{"compound": "Co2MoSi3", "space_group": "No. 160", "method": "r2SCAN meta-GGA", "CBM effective mass [m₀]": 1.42}
{"compound": "O5Ti4", "space_group": "No. 87", "system": "Sn_{Ti}, 1/16 substitution", "method": "r2SCAN meta-GGA", "density of states N(E) averaged over approximately EF ± 0.4 eV [states/eV per atom]": 0.445}
{"compound": "Ga2TiZr2 (101)", "space_group": "No. 127", "system": "5.0 Å thin film", "method": "GGA-PBEsol", "density of states N(E) averaged over approximately EF ± 0.2 eV [states/eV per atom]": 1.067, "largest local spin magnetic moment μ_spin [μB]": 0.000}
{"compound": "NbMo4", "space_group": "I4/m", "system": "Hf substituting for Nb, 1 in 5", "method": "r2SCAN meta-GGA", "cell length a [Å]": 7.125, "unit-cell parameter c [Å]": 3.178, "⟨d⟩ from the doped site to its 8 NNs [Å]": 2.804, "ΔV_atom/V_atom [%]": 0.572}
{"compound": "Ag4Al3Sr2Zn", "space_group": "No. 115", "method": "GGA-PBEsol", "density of states N(E) averaged over approximately EF ± 0.4 eV [states/eV per atom]": 0.544}
{"compound": "HfMoN2", "space_group": "No. 187", "method": "HSE06 hybrid DFT", "formation energy from the elements [eV atom⁻¹]": -0.88}
{"compound": "AgCdKS2", "space_group": "No. 13", "system": "V_{Cd}^0, 30-site supercell", "method": "r2SCANh", "calculated widest DOS gap near the Fermi level EF [eV]": 2.594, "calculated HOMO-LUMO gap [eV]": 2.594, "experimental value": "undoped AgCdKS2 (alloy, P-3m1): band gap = 1.92 eV (diffuse reflectance)"}
{"compound": "Cu4InY", "space_group": "No. 216", "system": "Ga_{In}, 1/4 substitution", "method": "r2SCAN meta-GGA", "cell length a [Å]": 7.149, "⟨d⟩ from the doped site to its 16 NNs [Å]": 2.979, "ΔV_atom/V_atom [%]": -1.291}
{"compound": "Ag13In2 (110)", "space_group": "No. 2", "system": "7.8 Å thin film", "method": "TM", "remark": "doubtful", "density of states N(E) averaged over approximately EF ± 0.2 eV [states/eV per atom]": 0.396}
{"compound": "FeGa3Sc3Sn2 (10-10)", "space_group": "No. 189", "system": "18.0 Å thin film", "method": "r2SCAN+rVV10", "vacuum work function [eV]": 3.86}
{"compound": "CHf2N7Zr6", "space_group": "No. 2", "system": "Nb_{Zr} (site 3 of 3), 1/12 substitution", "method": "HSE06 hybrid DFT", "density of states N(E) averaged over approximately EF ± 0.4 eV [states/eV per atom]": 0.252}
{"compound": "Fe2Pd4SSe3", "space_group": "No. 8", "method": "r2SCAN meta-GGA", "density of states N(E) averaged over approximately EF ± 0.4 eV [states/eV per atom]": 0.525}
{"compound": "Hf4S7Se", "system": "neutral Hf vacancy (site 2 of 4) in a sheet, 36-atom cell", "method": "GGA-PBEsol", "vacuum work function [eV]": 6.37}
{"compound": "CsSrCaO6I", "space_group": "R3", "method": "GGA-PBEsol", "polycrystalline shear modulus in the Voigt-Reuss-Hill approximation [GPa]": 26.95, "isotropic Young's modulus in the Voigt–Reuss–Hill (VRH) scheme [GPa]": 71.69, "stiffness matrix element C11 [GPa]": 116.0, "stiffness matrix element C12 [GPa]": 57.91, "stiffness matrix element C13 [GPa]": 46.83, "stiffness matrix element C33 [GPa]": 101.4}
{"compound": "Ni8SnAs2", "space_group": "P-1", "method": "r2SCAN+rVV10", "density of states N(E) averaged over approximately EF ± 0.4 eV [states/eV per atom]": 0.696}
{"compound": "KRhTe2 (11-20)", "space_group": "No. 160", "system": "6.1 Å thin film", "method": "GGA-PBEsol", "nearest-neighbor distance averaged over all atoms [Å]": 2.788, "slab thickness d between the centres of the outermost atoms [Å]": 5.164, "shortest interatomic contact [Å]": 2.538}
{"compound": "FeLa2LiO6", "space_group": "No. 148", "system": "Bi_{Li}, 1/4 substitution", "method": "PBEsol+SOC", "remark": "not the ground state", "net spin magnetization integrated over the cell [μB]": 13.95, "largest local spin magnetic moment μ_spin [μB]": 3.061, "max. abs. orbital moment on a single atom [μB]": 0.218}
{"compound": "Gd2Te3 (100)", "space_group": "No. 62", "system": "11.9 Å thin film", "method": "HSE06 hybrid DFT", "calculated energy band gap [eV]": 0.99}
{"compound": "Cd3CsLiO4", "space_group": "No. 8", "system": "V_{O}^0 (site 3 of 4), 27-site supercell", "method": "r2SCAN meta-GGA", "mean outward NN displacement Δr around the defect [Å]": -0.013, "largest displacement magnitude among host-lattice atoms [Å]": 0.486}
{"compound": "WC-type TeZr", "system": "vanadium incorporated on the Zr sublattice, 1/18 substitution", "method": "r2SCAN meta-GGA", "spin polarisation near the Fermi level [%]": 26.06}
{"compound": "Al3EuMg", "space_group": "No. 22", "method": "HSE06 hybrid DFT", "calculated energy band gap [eV]": 0.00}
{"compound": "Ga5PtRh4 (101)", "space_group": "No. 123", "system": "8.6 Å thin film", "method": "HSE06 hybrid DFT", "density of states N(E) averaged over approximately EF ± 0.2 eV [states/eV per atom]": 0.269}
{"compound": "MnO4W", "space_group": "No. 63", "method": "r2SCAN meta-GGA", "remark": "not the ground state", "largest local spin magnetic moment μ_spin [μB]": 4.322, "experimental value": "MnO4W (wolframite, monoclinic P2/c): ordered moment = 4.5 μB (for Mn, 9 K, neutron diffraction)"}
{"compound": "Al2C2CrTa3", "space_group": "No. 156", "system": "V_{Ta}^0 (site 2 of 3), 32-site supercell", "method": "r2SCAN meta-GGA", "mean outward NN displacement Δr around the defect [Å]": -0.016, "largest displacement magnitude among host-lattice atoms [Å]": 0.093}